derived from HSE06, and from the study of self-trapping (r2SCAN, with the carrier's self-interaction removed) run on Rb2GeBr4 (P2_1/m) finished: computed band gap Eg less the depth of the STH state = 1.87 eV
r2SCAN+rVV10 run on Nb3W2Si3C (C2/m), (100) surface plane finished: E_vac − EF = 4.65 eV
G0W0 with spin-orbit coupling run on PbBe2BPO7 (Pc) finished: computed electronic band gap = 6.03 eV
the study of adsorption in BEEF-vdW (on RPBE's structures) run on Hf3Si2S (Pmmn), (001) surface, slab: large finished: BEEF-vdW ensemble uncertainty in the O adsorption energy = 0.31 eV
r2SCAN+rVV10 run on TlTaO3 (Pm-3m) finished: calculated density = 10.97 g/cm³, energy above the lowest-energy combination of other phases = 75 meV atom⁻¹, E_coh per atom = 6.29 eV per atom
r2SCAN run on MoSeCl (F-43m) finished: calculated density = 5.56 g/cm³, energy above the lowest-energy combination of other phases = 57 meV atom⁻¹, E_coh per atom = 4.06 eV per atom
r2SCAN run on PbGe51 (P1), (10-1) surface plane finished: surface formation energy = 1.01 J/m²
r2SCAN run on Ti8C7N (Fm-3m) finished: V/N = 10.0 Å³ per atom
r2SCAN run on RbBaTa2Nb3O9 (P4mm) finished: ΔEf = -2.73 eV per atom
r2SCAN+rVV10 run on Th2InSb (R-3m) finished: net magnetic moment μ = 0.00 μB/atom
a hybrid's calculation of manganese's light (HSE06 ΔSCF on r2SCAN+U's structure, scaled to measurement) run on magnesium hafnate (R3c) finished: photon energy of Mn(II) emission = 1.76 eV
a learned potential, on a structure that the potential relaxed and DFT didn't run on Cd5Mn2O8 (Immm) finished: MLIP-relaxed volume (no DFT relaxation) = 12.69 Å³ per atom, formation energy from a machine-learning potential on its own relaxed structure without DFT relaxation = -1.506 eV per atom, MLP-predicted formation energy with respect to competing phases for a structure relaxed by the MLP only, without DFT = 63 meV atom⁻¹
r2SCAN run on Ni3In2S2 shandite finished: ΔEf = -0.49 eV per atom
r2SCAN run on TaFeRuAl (F-43m) finished: compression modulus = 247 GPa
r2SCAN run on Sc12Co2OsSnSi2 (P-6) finished: V/N = 20.1 Å³ per atom
the study of a defect (r2SCAN, against HSE06's band edges) run on B7AsP6 (P3m1), interstitial H finished: ΔEf of the defect at midgap under optimal growth conditions for its formation = 3.05 eV
r2SCAN+rVV10 run on NbNiSe2 (Pmna) finished: ΔEf = -0.72 eV per atom
r2SCAN, with faces that a learned potential relaxed and DFT didn't run on epsilon-bismuth oxide finished: E_f (5 nm NP, from slabs relaxed by MLIP, not DFT) = -1.210 eV per atom
r2SCAN+rVV10 run on InSbS (P3m1) finished: computed electronic band gap = 0.10 eV
r2SCAN run on Sc3Nb2N4S2 (R-3m) finished: net magnetic moment μ = 0.00 μB/atom
r2SCAN+rVV10 run on CaY14HfON15 (P4mm) finished: calculated density = 6.13 g/cm³, energy above the lowest-energy combination of other phases = 20 meV atom⁻¹, E_coh per atom = 6.62 eV per atom, DOS at EF = 0.07 per eV per atom
r2SCAN, against HSE06's band edges run on spinel magnesium indium oxide (Fd-3m), oxygen vacancy finished: EC − ED of the O vacancy = 0.96 eV, depth of the deepest CTL from the closest band edge = 1.30 eV
r2SCAN run on Pt7Si2Bi (I4/mmm), (105) surface plane finished: surface formation energy = 1.16 J/m²
r2SCAN+D4 run on As3Se4 (C2/m), (001) surface plane finished: E_vac − EF = 4.68 eV